First-principles data

FePtNi2 in #65 | revPBE | calculated E_gap 0.0 eV
SnSi3C2Ge2 in Pm, +1.2% shear strain between [001] and [010] | LDA | calculated E_gap 0.0 eV
KH in #225 | LDA | calculated E_gap 3.1 eV
Mn2NiAuSb2 in #160 | revPBE | calculated E_gap 0.0 eV
scheelite SrWO4 | rVV10 | calculated E_gap 4.5 eV
Sr2TiSnO6 in #225, +3% [110] uniaxial strain, lateral dimensions fixed | PBEsol | calculated E_gap 3.0 eV
ordered Hf0.2Ti0.8Se2 in #164, at 6 gigapascals | LDA (VWN) | calculated E_gap 0.0 eV
Al4TeSe2S in #156 | HSE06@PBE | calculated E_gap 1.2 eV
GaAl2BN4 in P3m1 | PBE0@PBE | calculated E_gap 5.5 eV
CuSb4AlTe8 in C2/m, +1% uniaxial strain along [010] | PBE0 | calculated E_gap 0.2 eV
TaMoS4 in #164, (10-10) in-plane biaxial strain of +1.6% | PBE+D3(BJ) | calculated E_gap 0.0 eV
Zr2Ti2Hf3Si5 in #5, at 6 gigapascals | PBEsol | calculated E_gap 0.0 eV
LiScS2 in #156 | PBE | calculated E_gap 0.8 eV
Ge2SiP3, isolated sheet, in-plane εxx = εyy = +4.5% | HSE06@PBE | calculated E_gap 1.8 eV
Al2NP in #156, -2.25% (10-10) biaxial strain, out-of-plane dimension fixed | revPBE | calculated E_gap 0.0 eV
B2 RuAl | vdW-DF-cx | calculated E_gap 0.0 eV [measured: band gap 0 eV (metallic, no gap)]